{"compound": "Be1 Te4 Zn3", "space_group": "R3m, No. 160", "system": "[1-100], [0001] shear strain component = +2.25%", "method": "HSE06", "computed band-gap energy [eV]": 2.6}
{"compound": "Ga4 Ta3 V1", "space_group": "Cm, No. 8", "method": "HSE06", "computed band-gap energy [eV]": 0.0}
{"compound": "O4 S1 Se3 Te4", "space_group": "Cm, No. 8", "method": "r2SCAN", "computed band-gap energy [eV]": 1.5}
{"compound": "MgCdZnO3", "space_group": "P3m1", "system": "-1.5% biaxial strain in the (0001) plane, other dimensions held", "method": "HSE06", "computed band-gap energy [eV]": 1.9}
{"compound": "C2 Hf1 N2 Zr3", "space_group": "Pmmm, No. 47", "system": "constrained to the HfTi3C2N2 lattice", "method": "HSE06", "computed band-gap energy [eV]": 0.0}
{"compound": "C4 Mo1 Si1 V2", "space_group": "P3m1, No. 156", "method": "HSE06", "computed band-gap energy [eV]": 0.0}
{"compound": "Ba4SeS2Te", "space_group": "Pmmm", "method": "WC", "computed band-gap energy [eV]": 1.8}
{"compound": "As1 Co1 Pd1", "space_group": "F-43m, No. 216", "system": "constrained to the RuPdAs lattice", "method": "PBEsol+DMFT", "computed band-gap energy [eV]": 0.0}
{"compound": "Pb2Sn2S3Te", "space_group": "Cm", "method": "HSE06", "computed band-gap energy [eV]": 0.6}
{"compound": "F6 Li1 Ru1", "space_group": "P312, No. 149", "system": "biaxial ε_∥ = +3%, (11-20) plane", "method": "r²SCAN+D3(BJ)", "computed band-gap energy [eV]": 1.9}
{"compound": "InSeF", "space_group": "C2/m", "method": "HSE06+D3(BJ)", "computed band-gap energy [eV]": 2.0}
{"compound": "GaAl4P5", "space_group": "I-4", "system": "on the lattice of GaAl4As5", "method": "DD-PBE0", "computed band-gap energy [eV]": 2.5}
{"compound": "Be1 Li2 Se4 Sn1", "space_group": "I-4, No. 82", "method": "HSE12s", "computed band-gap energy [eV]": 2.9}
{"compound": "Bi2 Ca1 N6 Zn3", "space_group": "P1, No. 1", "method": "LDA", "computed band-gap energy [eV]": 0.0}
{"compound": "Ge1 Si3", "space_group": "C2/m, No. 12", "method": "HISS", "computed band-gap energy [eV]": 1.1}
{"compound": "SrCdAg5", "space_group": "I-4m2", "method": "TM", "computed band-gap energy [eV]": 0.0}
{"compound": "zinc-blende GaSb", "space_group": "F-43m", "system": "+1.2% shear strain between [001] and [110]", "observed": "unstrained GaSb (cubic, F-43m): band gap 0.72 eV (300 K)", "method": "HSE06", "computed band-gap energy [eV]": 0.8}
{"compound": "Ti2MoAlN2", "space_group": "Imm2", "system": "at 16 GPa", "method": "LDA", "computed band-gap energy [eV]": 0.0}
{"compound": "F4 Sr1 Zn1", "space_group": "I4_1/a, No. 88", "method": "HISS", "computed band-gap energy [eV]": 8.7}
{"compound": "Pd3 Pt1", "space_group": "I4/mmm, No. 139", "method": "r2SCAN", "computed band-gap energy [eV]": 0.0}
{"compound": "Cu1 Hf3 Rh2", "space_group": "P4/mmm, No. 123", "system": "constrained to the Hf3Co2Cu lattice", "method": "HSE06", "computed band-gap energy [eV]": 0.0}
{"compound": "Ca4 Cl1 I1 N2", "space_group": "P-6m2, No. 187", "method": "GW (G0W0 from r²SCAN)", "computed band-gap energy [eV]": 3.8}
{"compound": "Cu1 La1 O1", "space_group": "P4/nmm, No. 129", "system": "constrained to the LaAuO lattice", "method": "HSE06", "computed band-gap energy [eV]": 0.0}
{"compound": "Fe1 Ge1 La3", "space_group": "P4mm, No. 99", "system": "constrained to the La3FeSn lattice", "method": "r2SCAN", "computed band-gap energy [eV]": 0.0}
{"compound": "scheelite-type YVO4", "system": "[001] axis strained uniaxially by +2%", "observed": "unstrained YVO4 (I41/amd): band gap 3.78 eV (optical absorption)", "method": "PBE0", "computed band-gap energy [eV]": 5.2}
{"compound": "cotunnite-type PbBr2", "space_group": "Pnma, No. 62", "system": "external pressure of 2 GPa", "observed": "PbBr2 (Pnma) at ambient pressure: band gap 4.1 eV (8 K, two-photon excitation spectroscopy)", "method": "PBEsol", "computed band-gap energy [eV]": 3.0}
{"compound": "Cr1 Rh5", "space_group": "Cmmm, No. 65", "method": "r2SCAN", "computed band-gap energy [eV]": 0.0}
{"compound": "Ga2 Mn1 O2 S2", "space_group": "C2, No. 5", "method": "r²SCAN+SOC", "remark": "not the ground state", "computed band-gap energy [eV]": 1.8}
{"compound": "Cu2 Mg1 Zn4", "space_group": "I4/mmm, No. 139", "method": "vdW-DF2", "computed band-gap energy [eV]": 0.0}
{"compound": "Ga4 In1 N4 Sb1", "space_group": "R3m, No. 160", "method": "r2SCAN", "computed band-gap energy [eV]": 0.0}
{"compound": "ZrNbAlC", "space_group": "P-6m2", "method": "HISS", "computed band-gap energy [eV]": 0.0}
{"compound": "delafossite AgInO2", "space_group": "R-3m, No. 166", "system": "[1-100] axis strained uniaxially by +2.4%", "observed": "unstrained AgInO2 (R-3m): optical gap 1.9 eV (optical onset)", "method": "HSEsol", "computed band-gap energy [eV]": 1.6}